DFT results

SevenNet-l3i5+D3(BJ) (machine-learned potential) predicts that B<sub>4</sub>N<sub>3</sub>P (P-6m2) (remark: doubtful: it relaxed to a cell whose proportions differ from the given one's by over 8%; without LO-TO splitting) has a top zone-centre optical mode of 1809 cm-1.
PBE gives a 2D sheet of AlN (remark: without LO-TO splitting) a top zone-centre optical mode of 856 cm-1.
rigid-ion Morse (force field) predicts that Mg4Sn2SiGeO12 (R3) (remark: without LO-TO splitting) has a top zone-centre optical mode of 857 cm-1.
PBEsol+D3(BJ) gives a 2D sheet of SnS<sub>2</sub> (biaxial strain ε<sub>∥</sub> = +4.5%) (remark: without LO-TO splitting) a top zone-centre optical mode of 335 cm-1.
PBE predicts that a 2D sheet of CrCl<sub>3</sub> (remark: without LO-TO splitting) has a top zone-centre optical mode of 366 cm-1.
In the lab, AlSb (F-43m) at ambient pressure shows a highest zone-centre phonon of 319 cm⁻¹ (infrared reststrahlen reflectivity). PBEsol gives AlSb (R-3m) (external pressure of 2 GPa) (remark: without LO-TO splitting) a top zone-centre optical mode of 205 cm-1.
PBEsol predicts that Ag<sub>2</sub>PdAl (F-43m) (remark: without LO-TO splitting) has a top zone-centre optical mode of 216 cm-1.
PET-MAD-S 1.6 (machine-learned potential) predicts that cubic ReO<sub>3</sub> (Pm-3m) (remark: without LO-TO splitting) has a top zone-centre optical mode of 703 cm-1.
In the lab, unstrained MgAl2O4 (cubic spinel, Fd-3m) shows a highest zone-centre phonon of 768 cm⁻¹ (single crystal, confocal Raman). PBE gives MgAl<sub>2</sub>O<sub>4</sub> (R3m) (biaxially strained by -0.5% in the (0001) plane) (remark: without LO-TO splitting) a top zone-centre optical mode of 759 cm-1.
PBE gives ferroelectric LiTaO<sub>3</sub> (-0.75% strain applied along the [11-20] axis) (remark: without LO-TO splitting) a top zone-centre optical mode of 885 cm-1.
SevenNet-l3i5 (machine-learned potential) gives Ga<sub>4</sub>AlSbAs<sub>4</sub> (I-4m2) (remark: without LO-TO splitting) a top zone-centre optical mode of 340 cm-1.
PBE predicts that wurtzite CdSe (remark: without LO-TO splitting) has a top zone-centre optical mode of 175 cm-1.
r2SCAN gives Mg<sub>3</sub>ZnSe<sub>4</sub> (P-43m) (remark: without LO-TO splitting) a top zone-centre optical mode of 310 cm-1.
r2SCAN predicts that Si<sub>2</sub>CGe (I-42d) (remark: without LO-TO splitting) has a top zone-centre optical mode of 701 cm-1.
PET-OMat-S (machine-learned potential) predicts that VCo<sub>2</sub>Pb (Fm-3m) (remark: without LO-TO splitting) has a top zone-centre optical mode of 184 cm-1.
PBEsol gives CdZnSSe (R3m) (biaxially strained by +1% in the (0001) plane) (remark: without LO-TO splitting) a top zone-centre optical mode of 273 cm-1.